DFT results

crystal; space group; case; experiment; functional; remark; result
monoclinic NbZrSi2; P21/m, #11; -; -; BLYP; -; density of states N(E) averaged over approximately EF ± 0.2 eV 0.481 states/eV per atom
cubic zinc difluoride; Fm-3m, #225; -; ZnF2 (P42/mnm): density = 4.95 g/cm³ (298 K); PBE; -; "volumetric mass density 5.253 g/cm3; nearest-neighbor distance averaged over all atoms 2.198 Å; unit-cell edge length a 5.075 Å; average Zn-site bond length (8 nearest neighbors) 2.198 Å"
tetragonal In2LuSi; P4/mmm, #123; -; -; PW91; -; V/N 22 Å^3/atom
Cs2Cr2Al2O7; Imm2; -; -; PBE+U; -; largest atomic spin magnetic moment 2.040 μB
tetragonal ZrPbO2Br2; P4mm, #99; -; -; PBE+D3(BJ); -; E_form -2.0 eV atom⁻¹
monoclinic V2CoSe4; C2/m, #12; -1% uniaxial strain along [100]; -; r2SCAN; -; "unit-cell edge length a 12.61 Å; unit-cell edge length b 3.395 Å; cell length c 6.100 Å; volumetric mass density 6.768 g/cm3; nearest-neighbor distance averaged over all atoms 2.411 Å; shortest Co–X distance (X in the first shell) 2.409 Å"
thortveitite-type Mg2As2O7; C2/m; +1.5% biaxial strain in the (010) plane; -; PBE0@PBE; -; theoretical direct band gap 5.752 eV
Fe3CoPd4Ni4; Pmm2; +1.6% biaxial strain in the (001) plane; -; r2SCAN; -; "density of states N(E) averaged over approximately EF ± 0.4 eV 0.616 states/eV per atom; spin polarization near the Fermi level -57.38 %; largest atomic spin magnetic moment 3.435 μB; strain energy 4.735 meV atom⁻¹; average in-plane stress (σxx + σyy)/2 (tensile > 0) 3.542 GPa"
heazlewoodite (nickel subsulphide); -; -2.4% uniaxial strain along [11-20]; -; PBEsol; -; "density of states N(E) averaged over approximately EF ± 0.2 eV 0.385 states/eV per atom; strain energy 3.749 meV atom⁻¹; tension-positive uniaxial stress -3.741 GPa"
monoclinic CSi2; C2/m, #12; -; -; PBE; -; "unit-cell edge length a 11.28 Å; unit-cell edge length b 3.232 Å; cell length c 4.891 Å; volumetric mass density 2.817 g/cm3; nearest-neighbor distance averaged over all atoms 1.819 Å; β (conventional cell) 115.7 °"
rhombohedral GeSi3; R3, #146; -; -; LDA; doubtful: it includes the strain energy of another functional's geometry; E_form 0.0 eV atom⁻¹
tetragonal ZrHfSiGeO8; I-4m2, #119; -; -; PBE; -; V/N 12 Å^3/atom
monoclinic HfPt4Si3; Pm, #6; -; -; PBE; doubtful: it includes the strain energy of another functional's geometry; E_form -0.7 eV atom⁻¹
rhombohedral SnSeTe; R3m, #160; on the lattice of MoSeTe; -; LDA; -; theoretical bandgap 0.0 eV
monoclinic In2Ag2SeTe3; C2, #5; +2.4% biaxial strain in the (001) plane; -; PET-MAD-S 1.6+D3(BJ) (machine-learned potential); -; V/N 32 Å^3/atom
tetragonal TiZrBa2O6; P4/mmm, #123; -; TiZrBa2O6 (alloy, Pm-3m): band gap = 3.3 eV (diffuse reflectance); LAK; -; theoretical bandgap 2.3 eV
hexagonal actinium mononitride; P63mc, #186; -; -; PBEsol; -; lowest optical phonon frequency at Γ (imaginary shown as negative) 61.32 cm⁻¹
SnSiSSe3; -; sheet; -; PET-OMat-S+D3(BJ) (machine-learned potential); -; lowest optical phonon frequency at Γ (imaginary shown as negative) 85.49 cm⁻¹
rhombohedral TaBiSr2O6; R-3, #148; -; -; r2SCAN; doubtful; CBM effective mass 0.54 mₑ
monoclinic Al3B5N8; Cm, #8; +2% uniaxial strain along [100]; -; PBEsol; doubtful; CBM effective mass 0.42 mₑ
tetragonal NaLiO; P4/nmm, #129; -2.4% biaxial strain in the (001) plane, other dimensions held; -; mBJ; -; theoretical direct band gap 6.597 eV
alpha-scandium; -; -; volume = 25.00 Å³/atom (diffraction); SCAN; -; V/N 25 Å^3/atom
trigonal Ta2Si6CGe7; P3m1, #156; -; -; PBE; doubtful: it includes the strain energy of another functional's geometry; E_form 0.5 eV atom⁻¹
trigonal ZrHf3S3Se5; P3m1, #156; +3.6% biaxial strain in the (0001) plane; -; PET-OMAD-S+D3(BJ) (machine-learned potential); -; V/N 23 Å^3/atom
cubic lead(II) metasilicate; Pm-3m, #221; on the lattice of PbGeO3; -; PET-OMAD-S (machine-learned potential); -; lowest optical phonon frequency at Γ (imaginary shown as negative) -179.7 cm⁻¹
trigonal Al3GaN4; P3m1, #156; +1.5% biaxial strain in the (0001) plane; Al0.75Ga0.25N (alloy, wurtzite, P63mc): band gap = 5.25 eV (film, 300 K, deep-UV photoluminescence); mBJ; -; theoretical bandgap 4.3 eV
orthorhombic iron monoboride; Pnma, #62; +1.2% uniaxial strain along [010]; unstrained FeB (Pnma): volume = 8.23 Å³/atom (300 K, diffraction); MACE-MPA-0 (machine-learned potential); -; V/N 8 Å^3/atom
orthorhombic Ga3InAs2Sb2; Amm2, #38; -; -; PBE; -; lowest optical phonon frequency at Γ (imaginary shown as negative) 35.40 cm⁻¹
hexagonal Ge3Si3N8; P-6, #174; -; -; HSE06; -; theoretical bandgap 4.8 eV
monoclinic hafnium titanate; P21/m, #11; -; HfTiO4 (orthorhombic, Pbcn): refractive index = 2.08 (film, at 550 nm, as deposited, XPS Hf:Ti 0.48:0.52); PBE; -; "lowest optical phonon frequency at Γ (imaginary shown as negative) 53.06 cm⁻¹; ⟨ε∞⟩ 5.209; orientationally averaged refractive index in the long-wavelength limit 2.282"
orthorhombic Re3B; Cmcm, #63; at 5 GPa; -; LDA; -; density of states N(E) averaged over approximately EF ± 0.2 eV 0.551 states/eV per atom
tetragonal Cu3PTe4; I-42m, #121; -1% biaxial strain in the (100) plane; -; r2SCAN; -; "density of states N(E) averaged over approximately EF ± 0.2 eV 0.143 states/eV per atom; strain energy 1.244 meV atom⁻¹; average in-plane stress (σxx + σyy)/2 (tensile > 0) -0.760 GPa"